formula	symmetry	system	theory	remark	result	observed
ZrPt2Mg	P42/mmc	-	PBEsol	-	average volume per atom 17.1 Å^3/atom	-
Mg$_{4}$ZnS$_{5}$	#160	same cell size and shape as Mg$_{4}$ZnSe$_{5}$	PBEsol	-	elastic stiffness c33 69.97 GPa; elastic stiffness c44 18.57 GPa; Hill-averaged Poisson ratio 0.220; longitudinal wave velocity of the polycrystalline aggregate 5.288 km s⁻¹; isotropic aggregate V$_{S}$ 3.169 km s⁻¹; Debye temperature derived from elastic moduli 355.2 K	-
Pb4ZnS4Te	I4/m	-	PBEsol	doubtful: the gap is so narrow that the bands may be inverted	CBM effective mass 0.22 m₀	-
MnNi$_{2}$In$_{3}$	#123	-	TM	-	computed energy band gap 0.00 eV	-
LiGaSnSe$_{4}$	#39	-	PBEsol	doubtful	direction-averaged hole mass m$_{h}$ (harmonic mean) 0.773 m₀	-
BaSrZn$_{2}$Sn$_{2}$	#164	-	SCAN	-	DOS within ~0.2 eV of E$_{F}$ 0.240 states/eV per atom	-
LiLuO$_{2}$	#141	(110) in-plane biaxial strain of +1.5%, no out-of-plane cell relaxation	HSE06	-	computed minimum direct energy gap 5.576 eV	-
γ-Ba$_{4}$Ta$_{2}$O$_{9}$	#176	-2.4% uniaxial strain parallel to [1$\bar{1}$00]	r2SCAN+rVV10	-	computed energy band gap 4.42 eV	-
LaFCl$_{2}$	#160	-	PBEsol+D3	doubtful: it relaxed to a cell whose proportions differ from the given one's by over 8%	direction-averaged hole mass m$_{h}$ (harmonic mean) 0.931 m₀	-
germanium	#166	-	GFN1-xTB (tight binding)	-	average volume per atom 19.8 Å^3/atom	Ge (Fd-3m): volume = 22.64 Å³/atom (298 K, diffraction)
ScOI	C2/m	-3% biaxial strain in the (100) plane	HSE06+D3	-	average volume per atom 21.7 Å^3/atom	-
SnSc$_{2}$Se$_{2}$Te$_{2}$	#5	C2 ordering	r2SCAN	-	density ρ 5.181 g/cm³; mean nearest-neighbour distance 2.754 Å; cell length a 8.371 Å; b lattice parameter 11.62 Å; cell length c 8.193 Å; conventional unit-cell parameter β 90.76 degrees	-
gamma-palladium(II) chloride	-	-	MN15	-	computed energy band gap 4.22 eV	-
Sr$_{3}$RuS$_{6}$	#167	-	AM05	doubtful: it includes the strain energy of another functional's geometry	enthalpy of formation -1.17 eV atom⁻¹	-
Na2BiFeO4	P2/m	-	PBEsol	-	largest local spin magnetic moment μ$_{spin}$ 3.795 μB	-
CsRb$_{4}$CuSb$_{2}$	#166	sheared by +2.25% between the [0001] and [1$\bar{1}$00] axes	HSE06	-	computed energy band gap 1.33 eV	-
Ti8Fe6CoIr	I4/mmm	-	PET-OMat-S (machine-learned potential)	-	G$_{VRH}$ 78.57 GPa; Young's modulus (Voigt–Reuss–Hill average) 205.8 GPa; elastic stiffness c11 279.9 GPa; elastic stiffness c12 121.9 GPa; elastic stiffness c13 131.3 GPa; elastic stiffness c33 292.6 GPa	-
LaNiO3	R-3c	-	PBEsol	-	average volume per atom 10.9 Å^3/atom	volume = 11.30 Å³/atom (diffraction)
SrCo$_{2}$SiGe	#107	-	r2SCAN	-	computed energy band gap 0.00 eV	-
Co$_{7}$Ni$_{2}$Cu	#156	-2.4% uniaxial strain parallel to [0001]	PBEsol	-	average volume per atom 10.3 Å^3/atom	-
9R-barium ruthenate	-	-0.75% uniaxial strain parallel to [1$\bar{1}$00]	r2SCAN	-	cell length a 5.726 Å; cell length c 21.61 Å; density ρ 6.942 g/cm³; mean nearest-neighbour distance 2.164 Å; shortest center-to-vertex distance in the O coordination polyhedron 1.967 Å; longest O–X distance (X = first-shell neighbor) 2.007 Å	unstrained BaRuO3 (9R, R-3m): a = 5.75, c = 21.6 Å (ceramic)
IrMn$_{3}$Ag$_{2}$	#6	-2% isotropic strain within the (001) plane	HSE06	doubtful	average volume per atom 16.1 Å^3/atom	-
Co2S	Cmcm	at 8 GPa	vdW-DF2	-	DOS within ~0.2 eV of E$_{F}$ 1.119 states/eV per atom	-
FeGeAl	#107	-	LDA	-	net magnetization 0.28 Bohr magnetons per atom	-
YPd$_{5}$Al$_{2}$	#139	pressure: 5 GPa	BEEF-vdW	-	average volume per atom 15.8 Å^3/atom	-
Sr5Bi2OSe	P4/mmm	-	r2SCAN	-	Debye temperature derived from elastic moduli 233.3 K	-
Pd$_{3}$Al	#139	-	PET-MAD-S 1.6 (machine-learned potential)	without LO-TO splitting	top zone-centre optical mode 240 1/cm	-
CsReF6	R-3	-	SevenNet-l3i5 (machine-learned potential)	-	average volume per atom 19.8 Å^3/atom	volume = 18.11 Å³/atom (diffraction)
Ba$_{3}$IrO$_{6}$	#12	+1.2% isotropic strain within the (010) plane	MACE-MPA-0 (machine-learned potential)	-	strain energy per atom 1.728 meV atom⁻¹; ⟨σ$_{∥}$⟩ (tension positive) 1.288 GPa	-
PbHgSSe	#166	-	PET-MAD-S 1.6 (machine-learned potential)	without LO-TO splitting	top zone-centre optical mode 200 1/cm	-
Mg$_{2}$HgSSe$_{2}$	#36	-	SCAN0	-	computed minimum direct energy gap 3.426 eV	-
Ba$_{4}$CuAuSb$_{2}$	#123	-	rSCAN	-	CBM effective mass 0.19 m₀	-